DFT results

crystal	space group	system	method	remark	calculated Eg [eV]	observed
ordered Ge0.25Si0.75O2	P3	-	PBE0@PBE	-	7.41	-
galena (PbS)	Fm-3m	+0.8% uniaxial strain along [001]	PW91	-	0.45	unstrained PbS (Fm-3m): band gap = 0.4 eV (298 K)
GeHf2N4	Pm	-	HSE06@PBE	-	2.55	-
CdZn3S2Se2	P3m1	-	HSE06@PBE	-	1.73	-
orthorhombic tridymite (SiO2)	C222_1	biaxially strained by -2.4% in the (100) plane	HSE06@PBE	doubtful: differences from other cells or methods may come from unequal k-meshes, smearings or other settings	7.53	unstrained SiO2 (phase not stated): band gap = 9.0 eV (300 K)
GaAl2As3	P3m1	keeping the GaAl2P3 lattice	PBEsol	-	1.07	-
rutile SnO2	P4_2/mnm	biaxially strained by +3% in the (001) plane	PBE	doubtful	0.44	unstrained SnO2 (rutile, P42/mnm): band gap = 3.8 eV (powder, UV-vis-NIR diffuse reflectance)
ScNbO4	I-4m2	-	PBE	-	1.92	ScNbO4 (monoclinic wolframite-type, P2/c): band gap = 4.8 eV (powder, UV-vis diffuse reflectance)
YGaN2	P3m1	keeping the InGaN2 lattice	HSEsol	-	2.28	-
ScInSe3	I-4m2	biaxially strained by +3% in the (001) plane	LDA	doubtful: the gap is so narrow that the bands may be crossed or inverted	0.11	-
Hf2ZrNb2N5	Immm	(001) in-plane biaxial strain of +2.25%, no out-of-plane cell relaxation	PBE	-	0.00	-
Ge3SeTe2	C2/m	-	r²SCAN	-	0.23	-
InTe	P-6m2	-	r2SCAN+D4	-	0.75	InTe (tetragonal TlSe-type, I4/mcm): band gap = 0.4 eV (77 K, scanning tunnelling spectroscopy)
SnZr2GeO8	P-4m2	-	PBE	-	0.97	-
BaAlSn	P-6m2	-	PBEsol	-	0.00	-
GeSi2N4	Pm	uniaxial [010] strain of +2%, laterally clamped	HSE06+D3(BJ)	-	5.10	-
LaScAl2O6	R32	-	GW (G0W0 from PBEsol)	-	6.20	-
rhombohedral KNbO3	R3m	-2.4% [11-20] uniaxial strain	HSE06@PBE	-	3.77	-
MgTaNbO6	P-42_1m	-2.4% [001] uniaxial strain	r²SCAN	-	2.89	-
KScTi2O6	P4/mmm	-	GW (G0W0 from PBE)	-	3.08	-
Pb2SnSe3	P-3m1	-	PBE	doubtful: the gap is so narrow that the bands may be crossed or inverted	0.11	Pb2SnSe3 (alloy, Fm-3m): band gap = 0.1 eV (film, doped, 2 K, infrared Landau-level magneto-spectroscopy)
Ag2TaNbO6	R-3	-	HSE06@PBE	-	3.52	-
Cu4SnBi10	R3m	keeping the Cu4SnSb10 lattice	PBE	-	0.00	-
wurtzite BP	-	-	LDA	-	0.87	BP (F-43m): band gap = 2.0 eV (298 K)
In6PAs4Sb	R3	-	PBE+D3	-	0.00	-
Mo2SSe2Te	P3m1	-2.25% [0001] uniaxial strain	B3LYP	-	1.11	-
delafossite AgAlO2	R-3m	-	PBEsol	-	1.52	band gap = 3.2 eV (3-layer polytype, powder, diffuse reflectance)
NaMnBi	P4/nmm	+1.5% biaxial strain in the (110) plane, other dimensions held	vdW-DF-cx	-	0.46	-
SrO	P6_3/mmc	P63/mmc starting geometry	PBE0@PBE	-	5.49	SrO (Fm-3m): band gap = 5.7 eV
MnBr2	C2/m	-	r²SCAN	-	2.77	MnBr2 (P-3m1): band gap = 4.4 eV (film, 1 layer, 1.7 K, scanning tunnelling spectroscopy)
PtCuAl	P3m1	keeping the NiCuAl lattice	WC	-	0.00	-
Pb4SSe2Te	Pmm2	biaxially strained by -1.5% in the (001) plane	HSEsol	-	0.47	-